DFT results

Compound & Symmetry & System & Theory & Remark & Energy of formation [eV/atom] & expt. \\
\hline
W₂MoGe₃Si₃ & I4mm, #107 & - & DFT (LDA) & doubtful: it includes the strain energy of another functional's geometry & -0.3 & - \\
Ti₃Pb₂S₂ & R-3m, #166 & - & DFT (LDA) & - & -0.8 & - \\
BiPbAsI₂ & P-6m2, #187 & - & optB88-vdW & - & -0.3 & - \\
Cu₃Ga₂AlO₆ & C2/m, #12 & - & DFT (LDA) & - & -1.9 & - \\
In₂AlNSb₂ & Imm2, #44 & - & DFT-PBEsol & - & 0.0 & - \\
Cu₆SnGe & Pmm2, #25 & - & DFT (r2SCAN) & doubtful: it includes the strain energy of another functional's geometry & 0.0 & - \\
VCo₄Ge₂ & P4₂/mnm, #136 & - & DFT-PBE & - & 0.0 & - \\
cubic BAs & F-43m & - & DFT (r2SCAN) & - & -0.1 & - \\
GeScGa₃Te₇ & P3m1, #156 & - & r²SCAN+rVV10 & - & -0.4 & - \\
MgCdZnO3 & Imm2 & - & DFT-PBE & - & -1.7 & - \\
BiCu₃S₃ & R-3, #148 & - & DFT-PBEsol & - & -0.2 & BiCu3S3 (P212121): formation enthalpy -209.9 kJ/mol (powder, 298 K, EMF with solid electrolyte) \\
HfTa₂Nb₂Ge₅ & R3m, #160 & - & rVV10 & doubtful: it includes the strain energy of another functional's geometry & 0.0 & - \\
TaNbO₅ & C2/m, #12 & C2/m-type order, 0% pairs of dissimilar atoms & DFT-PBE & - & -2.7 & - \\
GeP₂Se₄ & I-4m2, #119 & - & DFT (LDA) & - & 0.1 & - \\
MnGeCl6 & R3 & - & DFT (LDA) & doubtful: it includes the strain energy of another functional's geometry & -1.0 & - \\
Na₂CaH₂Cl₂ & P4/mmm, #123 & - & PBE+D3(BJ) & - & -1.2 & - \\